{"compound": "D024 Pt₃Ti", "space_group": "P6₃/mmc", "observed": "Pt3Ti (P-3m1): volume 14.61 Å³/atom (diffraction)", "method": "PET-OMat-S (machine-learned potential)", "volume [Å³ per atom]": 15.4}
{"compound": "tetragonal AlPt₂Ti", "space_group": "P4/mmm", "system": "fixed TiCu₂Al cell", "method": "EAM (force field)", "remark": "doubtful: it relaxed to a cell whose proportions differ from the given one's by over 8%", "elastic modulus C44 [GPa]": 93.20, "Poisson's ratio (Hill)": 0.393, "aggregate compressional wave velocity VP [km/s]": 4.767, "vt (polycrystal) [km/s]": 2.000, "Debye temperature derived from elastic moduli [K]": 275.1}
{"compound": "monoclinic Co₇Fe₂Pt₃", "space_group": "Cm", "system": "(001) plane strained biaxially by -2%", "method": "DFT-PBEsol", "volume [Å³ per atom]": 11.6}
{"compound": "triclinic C₈H₆Cl₄", "space_group": "P1̄", "method": "HSE06+D3(BJ)", "remark": "doubtful", "mh* (harmonic average over directions) [m_e]": 4.824}
{"compound": "moissanite-6H (silicon carbide)", "system": "P63mc (form 2) before relaxation", "method": "Tersoff (force field)", "ΔE (vs. R3m phase) [meV atom⁻¹]": 0.00}
{"compound": "trigonal ordered Mg₀.₅Hg₀.₅S₀.₈₇₅Se₀.₁₂₅", "space_group": "P3m1", "method": "DFT-HSE06", "volume [Å³ per atom]": 24.8}
{"compound": "monoclinic ordered Zr₀.₅Ti₀.₅B", "space_group": "P2₁/c", "method": "DFT-r2SCAN", "enthalpy of formation [eV per atom]": -0.76}
{"compound": "monoclinic ordered BaMg₀.₅Hg₀.₅O₂", "space_group": "P2/m", "method": "DFT-PBEsol", "remark": "without LO-TO splitting", "ω_max(Γ) [1/cm]": 773}
{"compound": "trigonal Fe₃Mn₈Nb", "space_group": "P3m1", "method": "DFT-r2SCAN", "remark": "doubtful: it relaxed to a cell whose proportions differ from the given one's by over 8%", "near-Fermi-level density of states (DOS, window half-width ≈ 0.4 eV) [states/eV per atom]": 0.754, "spin polarization near the Fermi level [%]": -21.01, "largest local spin magnetic moment μ_spin [μB]": 3.184}
{"compound": "RbSiO", "space_group": "I4/mmm", "method": "DFT (LDA)", "near-Fermi-level density of states (DOS, window half-width ≈ 0.2 eV) [states/eV per atom]": 0.175}
{"compound": "tetragonal La₂Mg₂NSb₂", "space_group": "I4/mmm", "method": "r²SCAN-L", "remark": "doubtful: it includes the strain energy of another functional's geometry", "enthalpy of formation [eV per atom]": -1.13}
{"compound": "monoclinic Cl₅Ge₂H", "space_group": "P2₁/c", "method": "rVV10", "enthalpy of formation [eV per atom]": -0.83}